Calculated properties

crystal & space group & case & theory & remark & result & experiment \\
\hline
CuSn2ZnO4 & P4mm & - & r2SCAN+rVV10 & - & formation energy from the elements -1.17 eV atom⁻¹ & - \\
Re2MoO9 & P4/mmm & -2% strain applied along the [110] axis & PBE & - & volume 13.6 Å³/atom & - \\
TiMo3Te8 & P-6m2 & - & LDA & - & N(E) within ~0.4 eV of E_F 0.294 states/eV per atom & - \\
KMg2Ga & F-43m & - & PET-MAD-S 1.6 (machine-learned potential) & - & volume 26.0 Å³/atom & - \\
trigonal Se & P3121 & - & LAK & - & B_0 17 GPa & bulk modulus = 9.1 GPa (hexagonal, 298 K) \\
MnB2 (manganese diboride) & P6/mmm & under biaxial strain of -3% in the (0001) plane & PBEsol & - & N(E) within ~0.4 eV of E_F 0.280 states/eV per atom; largest local magnetic moment (spin contribution) 2.017 Bohr magnetons; strain-induced change in total energy 26.83 meV per atom; average in-plane stress (tensile positive) -19.69 GPa & unstrained MnB2 (P6/mmm): ordered moment = 2.6 μB (powder, for Mn, neutron diffraction) \\
PbZnSeTe & P3m1 & - & WC & - & single-crystal elastic constant C44 -17.51 GPa & - \\
Rb4CuPBr3 & P-6m2 & - & RPBE & - & N(E) within ~0.2 eV of E_F 0.256 states/eV per atom; largest local magnetic moment (spin contribution) 0.000 Bohr magnetons & - \\
BaHgS2 & R-3m & - & SevenNet-l3i5 (machine-learned potential) & - & minimum optical phonon frequency ω_min at the Γ point (imaginary modes negative) 49.65 1/cm & - \\
Ruddlesden–Popper Li2SrNb2O7 & I4/mmm & +0.5% strain applied along the [001] axis & HSE06@PBE & - & calculated direct band gap 3.943 eV & - \\
cubic perovskite cesium strontium fluoride & - & - & LDA & - & minimum optical phonon frequency ω_min at the Γ point (imaginary modes negative) -30.85 1/cm & - \\
TiGe & F-43m & - & PBE & - & volume 24.9 Å³/atom & - \\
ordered Zn0.75Cd0.25Te & P-43m & - & AM05 & - & polycrystalline Poisson's ratio ν (Hill average) 0.300; longitudinal sound speed in the polycrystalline material 3.558 km/s; speed of sound (shear waves, polycrystal) 1.901 km/s; Debye temperature derived from elastic moduli 204.0 K & - \\
TiTaAlC & P-3m1 & under biaxial strain of +1.5% in the (0001) plane & PBEsol & - & N(E) within ~0.2 eV of E_F 0.290 states/eV per atom; strain-induced change in total energy 6.685 meV per atom; average in-plane stress (tensile positive) 5.447 GPa & - \\
ordered HfW0.5Mo1.5N3 & P3m1 & +0.8% strain applied along the [0001] axis & r2SCAN+rVV10 & - & calculated bandgap energy 0.00 eV & - \\
In4Se3S & - & sheet, +0.8% biaxial strain in its plane & r²SCAN & doubtful & E_vac − E_CBM 4.37 eV & - \\
InGaO3 & R-3 & -0.8% strain applied along the [1-100] axis & PBE & - & volume 11.5 Å³/atom & unstrained InGaO3 (P63/mmc): volume = 11.42 Å³/atom (diffraction) \\
Fe5Co3 & Im-3m & - & LDA & - & N(E) within ~0.2 eV of E_F 0.683 states/eV per atom; spin polarisation near the Fermi level -36.22 %; largest local magnetic moment (spin contribution) 2.595 Bohr magnetons & - \\
ordered CdAl0.5In1.5O4 & R-3m & - & PW91 & - & calculated bandgap energy 1.08 eV & - \\
ordered Ge0.125Si0.875 & Pm & uniaxial ε_[001] = +2.4%, ε_⊥ = 0 & GFN1-xTB (tight binding) & - & strain-induced change in total energy 5.617 meV per atom; longitudinal stress in uniaxial tension (+) or compression (−) 3.285 GPa & - \\
Y2O3 (yttria) & P6/mmm & - & GW (G0W0 from PBE) & - & calculated bandgap energy 3.35 eV & Y2O3 (Ia-3): band gap = 5.6 eV (approximate value) \\
Ba2FeNbO6 (barium iron niobate) & Amm2 & AFM stacking of FM (001) layers & HSE06 & - & largest local magnetic moment (spin contribution) 3.969 Bohr magnetons & - \\
ordered LaTa0.5Nb0.5N2 & P-6m2 & - & PET-OMat-S (machine-learned potential) & without LO-TO splitting & highest optical phonon frequency at Γ 657 1/cm & - \\
M'-gadolinium tantalate & - & - & r²SCAN & - & largest local magnetic moment (spin contribution) 6.871 Bohr magnetons & - \\